Computed values

According to LDA, rhombohedral CuTi (space group R-3m) (remark: doubtful: it includes the strain energy of another functional's geometry) has a formation energy per atom of 0.10 eV atom⁻¹. Experimentally, CuTi (P4/nmm) has a formation enthalpy of -22.25 kJ/mol (calorimetry).